DFT results

DFT-r2SCAN predicts that VSr2SO6 in P-1 has a highest spin magnetic moment among all atomic sites of 1.830 Bohr magnetons. DFT-r2SCAN gives Ba4CoMoO8 in Cmmm a highest spin magnetic moment among all atomic sites of 2.690 Bohr magnetons. DFT-PBE gives FeCs3F6 in Fm-3m a highest spin magnetic moment among all atomic sites of 3.929 Bohr magnetons. DFT-r2SCAN predicts that CuFeSe2O8 in C2/m has a highest spin magnetic moment among all atomic sites of 3.850 Bohr magnetons. HSEsol gives FeMgO2 in C2/m (remark: not the ground state) a highest spin magnetic moment among all atomic sites of 3.674 Bohr magnetons. DFT-PBEsol gives HCrO2 in Pm (-1.2% uniaxial deformation along [001]) a highest spin magnetic moment among all atomic sites of 2.702 Bohr magnetons, a strain energy Es of 0.692 meV per atom and a uniaxial tensile stress (negative in compression) of -2.046 GPa. DFT-r2SCAN gives Mn2Cs2Sb2O7 in Imm2 a highest spin magnetic moment among all atomic sites of 3.730 Bohr magnetons. WC gives a sheet of CrSBr (-2.4% uniaxial strain in its plane, at right angles to a shortest lattice vector) a highest spin magnetic moment among all atomic sites of 3.229 Bohr magnetons. PBE+U gives RbFeCrF6 in Imma a highest spin magnetic moment among all atomic sites of 3.780 Bohr magnetons. PBE+D3(BJ) predicts that ZnFeAsCl in Cm has a highest spin magnetic moment among all atomic sites of 3.144 Bohr magnetons. WC predicts that MnS in R-3m (-0.8% uniaxial deformation along [0001]) has a highest spin magnetic moment among all atomic sites of 4.097 Bohr magnetons, a strain energy Es of 0.328 meV per atom and a uniaxial tensile stress (negative in compression) of -0.771 GPa. In experiments on unstrained MnS (α, Fm-3m), the ordered moment is 5 μB (for Mn, low temperature, neutron diffraction). DFT-PBE gives V4BAsP in P-62m a highest spin magnetic moment among all atomic sites of 0.000 Bohr magnetons. PBE+U predicts that V3Ca5O12 in P-1 has a highest spin magnetic moment among all atomic sites of 1.000 Bohr magnetons. DFT-r2SCAN gives Ca6MnFe3O12 in C2 a highest spin magnetic moment among all atomic sites of 4.040 Bohr magnetons. PBE+U predicts that Ga3NiEu in Pm-3m has a highest spin magnetic moment among all atomic sites of 6.690 Bohr magnetons. DFT-PBE predicts that Co21Pd6Au in P4/mmm has a highest spin magnetic moment among all atomic sites of 1.850 Bohr magnetons. DFT (LDA) gives NiNa5SC2 in P4/mmm a highest spin magnetic moment among all atomic sites of 0.480 Bohr magnetons. PBE+U gives Co2Ca2SiO7 in P-42_1m a highest spin magnetic moment among all atomic sites of 2.950 Bohr magnetons. DFT-PBEsol gives CuMnO2 in C2/m (-1.5% uniaxial strain along [010]) a highest spin magnetic moment among all atomic sites of 3.170 Bohr magnetons and a strain energy Es of 1.889 meV per atom. In the lab, CuMnO2 (C2/m) shows an ordered moment of 3.03 μB (for Mn, roughly, at 4 K, by neutron diffraction, on a powder). DFT-r2SCAN gives FeTa4Te4Se4 in F-43m (remark: not the ground state) a highest spin magnetic moment among all atomic sites of 3.267 Bohr magnetons. PBE+U gives EuPd6Si6 in Ibam a highest spin magnetic moment among all atomic sites of 6.710 Bohr magnetons. PBE+U predicts that Al6Fe6Gd in Immm has a highest spin magnetic moment among all atomic sites of 7.000 Bohr magnetons. DFT-PBE predicts that Zr9W3MoCo in P63/mmc has a highest spin magnetic moment among all atomic sites of 0.000 Bohr magnetons. PBE+U gives Co6La2Ba4O13 in Fmmm a highest spin magnetic moment among all atomic sites of 2.590 Bohr magnetons.